Simulation summary

Compound  Space group  Case  Theory  Remark  Result  experiment
MgRuPb2O6  C2/m  Sb substituting for Pb, 1 in 6  PBEsol+DMFT  -  max. long-lived d moment (PM state) 1.866 μB; max. d-shell μ_inst 2.342 μB  -
rutile RuO2  -  -  HISS  -  calculated band gap 0.00 eV  band gap 0 eV (a metal, no gap)
CrCu8  I4/mmm  (001) surface, 3.6 Å film  HSEsol  -  net spin moment 0.51 μ_B/atom  -
LaAg2CdIn  P4/mmm, No. 123  -  revTPSS  doubtful: it includes the strain energy of another functional's geometry  formation energy from the elements -0.19 eV/atom  -
(11-20)-oriented CsLuTe2 surface  P6_3/mmc, No. 194  film 11.0 angstroms in thickness  MS1  doubtful: it includes the strain energy of another functional's geometry  surface formation energy 0.35 J/m^2  -
CoNi2Se4  C2/m  (010) surface, 5.4 Å film  r2SCAN  -  surface formation energy 0.49 J/m^2  -
CdO  I4/mcm, No. 140  -  PBEsol  -  atomic volume 17.0 A^3/atom  CdO (Fm-3m): volume 12.94 Å³/atom (diffraction)
(010)-oriented CaCuIn2 surface  Cmcm, No. 63  film 16.0 angstroms in thickness  BLYP  -  density of electronic states g(E) within roughly 0.2 eV on either side of the Fermi level 0.352 states/eV per atom  -
(100)-oriented Ti6CoCu surface  I4/mmm, No. 139  film 8.4 angstroms in thickness  LDA  -  density of electronic states g(E) within roughly 0.2 eV on either side of the Fermi level 1.317 states/eV per atom  -
InSb2S4F  -  Ge substitutional on Sb (Ge_{Sb}) (5-fold site) in a sheet, site fraction 1/8  PBEsol  doubtful  ionization potential 5.39 eV  -
(0001)-oriented Au2Bi3 surface  P6_3/mmc, No. 194  film 6.7 angstroms in thickness  r²SCAN+SOC  -  surface formation energy 0.40 J/m^2  -
Sc2TiVO6  R3, No. 146  neutral Sc vacancy defect (Va_{Sc}) (site 2 of 2), simulation box of 40 atoms  AM05  not the ground state  net spin magnetisation per cell 9 μB; largest local magnetic moment (spin contribution) 1.860 μB  -
A15 V3Pt  Pm-3n, No. 223  Cd substitutional on Pt (Cd_{Pt}), site fraction 1/8  r2SCAN  -  energy of substitution 3.06 eV  -
YClBr2  C2/m, No. 12  -  optPBE-vdW  doubtful  electron effective mass 1.41 m_e  -
Na2Ti6O13  C2/m, No. 12  Cd substitutional on Na (Cd_{Na}), site fraction 1/4  PBEsol  doubtful  net spin magnetisation per cell 0.111 μB; largest local magnetic moment (spin contribution) 0.017 μB  -
(11-20)-oriented V4N2PAs surface  P-6m2, No. 187  film 4.5 angstroms in thickness  r2SCAN  -  mean distance to the closest neighbouring atom 2.048 angstrom; slab thickness between the outermost nuclei 3.721 angstrom; shortest interatomic distance d_min 1.871 angstrom  -